{"compound": "orthorhombic K2Mn4GeTe3", "space_group": "Amm2", "method": "HSE", "calculated energy band gap [eV]": 1.43}
{"compound": "MgPtTe2Br2", "space_group": "P-3m1", "method": "HSE", "calculated energy band gap [eV]": 0.00}
{"compound": "tetragonal titanium copper arsenide (TiCuAs2)", "space_group": "P4/nmm", "method": "GGA-PBE", "ρ [g cm⁻³]": 6.86, "energy above the lowest-energy combination of other phases [meV/atom]": 76, "cohesive energy of the solid [eV atom⁻¹]": 4.09, "DOS at the Fermi level [per eV per atom]": 0.55}
{"compound": "BaTeBr6", "space_group": "R-3", "method": "rev-vdW-DF2", "ρ [g cm⁻³]": 4.85, "energy above the lowest-energy combination of other phases [meV/atom]": 44}
{"compound": "CoNiBe2", "space_group": "F-43m", "method": "r²SCAN", "atomic volume [Å^3/atom]": 9.4}
{"compound": "monoclinic CrSO4", "space_group": "C2/c", "method": "r2SCAN+U", "net spin moment [μB per atom]": 0.00}
{"compound": "rhombohedral lithium vanadium fluoride (LiVF3)", "space_group": "R3c", "method": "r2SCAN+U", "energy difference ΔE = E(AFM) − E(FM) with both states in the same structure [meV per magnetic atom]": 1.2, "Δ(E_AFM − EFM) per +1% volumetric strain [meV per magnetic atom]": -0.01, "FM/AFM ratio of local magnetic moment magnitudes": 1.00, "volume change on going from antiparallel to parallel spin order [%]": 0.00}
{"compound": "tetragonal V3Al intermetallic", "space_group": "I4/m", "method": "r²SCAN", "formation energy [eV atom⁻¹]": -0.25}
{"compound": "KCuZrSe3", "space_group": "Cmcm", "observed": "band gap = 0.9 eV (powder, diffuse reflectance)", "method": "HSE", "calculated energy band gap [eV]": 1.02}
{"compound": "tetragonal thorium chromium silicide (ThCrSi)", "space_group": "P4/nmm", "method": "GGA-PBE", "atomic volume [Å^3/atom]": 20.3}
{"compound": "tetragonal NH4FeO2", "space_group": "I-42d", "method": "r²SCAN", "ρ [g cm⁻³]": 2.63, "energy above the lowest-energy combination of other phases [meV/atom]": 16, "cohesive energy of the solid [eV atom⁻¹]": 3.94}
{"compound": "triclinic Hf7O8N4", "space_group": "P-1", "method": "GGA-PBE", "formation energy [eV atom⁻¹]": -2.75}
{"compound": "orthorhombic CaFeO3", "method": "r²SCAN", "ρ [g cm⁻³]": 4.54, "energy above the lowest-energy combination of other phases [meV/atom]": -31, "cohesive energy of the solid [eV atom⁻¹]": 5.33, "DOS at the Fermi level [per eV per atom]": 0.16}
{"compound": "trigonal lanthanum nickel tantalum oxide (La3Ni2TaO9)", "space_group": "P-3m1", "method": "r2SCAN+U", "net spin moment [μB per atom]": 0.00}
{"compound": "Ti2OsIr", "space_group": "P4/mmm", "method": "r²SCAN", "ρ [g cm⁻³]": 13.49, "energy above the lowest-energy combination of other phases [meV/atom]": 36, "cohesive energy of the solid [eV atom⁻¹]": 6.99, "DOS at the Fermi level [per eV per atom]": 0.63}
{"compound": "GdO(OH)", "space_group": "R-3m", "method": "r2SCAN+rVV10", "calculated Eg^dir [eV]": 4.52}
{"compound": "tetragonal cesium lithium indium chloride (CsLiInCl5)", "space_group": "P4/nmm", "method": "r2SCAN+rVV10", "atomic volume [Å^3/atom]": 25.2}
{"compound": "monoclinic SrB2O2F4", "space_group": "P2_1/c", "method": "GGA-PBE", "formation energy [eV atom⁻¹]": -3.07}
{"compound": "orthorhombic YMg2Ni intermetallic", "space_group": "Cmcm", "method": "GGA-PBE", "net spin moment [μB per atom]": 0.00}
{"compound": "triclinic K2AgBSe4", "space_group": "P-1", "method": "r2SCAN+rVV10", "atomic volume [Å^3/atom]": 25.9}
{"compound": "DyAu2In", "space_group": "Fm-3m", "method": "GGA-PBE", "ρ [g cm⁻³]": 13.01, "energy above the lowest-energy combination of other phases [meV/atom]": -27, "DOS at the Fermi level [per eV per atom]": 0.42}
{"compound": "hexagonal scandium manganese gallium germanide (ScMn6GaGe5)", "space_group": "P-6m2", "method": "r²SCAN", "largest site-resolved magnetic moment [μB]": 2.54, "saturation magnetisation μ_0M_s [T]": 0.00, "absolute value of the spin polarization at EF [%]": 0.0, "energy of the lowest non-ferromagnetic order relative to the ferromagnetic state [meV per magnetic atom]": -10}
{"compound": "tetragonal LiAl(BH4)4", "space_group": "I-4", "method": "r2SCAN+rVV10", "net spin moment [μB per atom]": 0.00}
{"compound": "tetragonal Li2ZnSiO4", "space_group": "P-42m", "method": "r²SCAN", "atomic volume [Å^3/atom]": 10.1}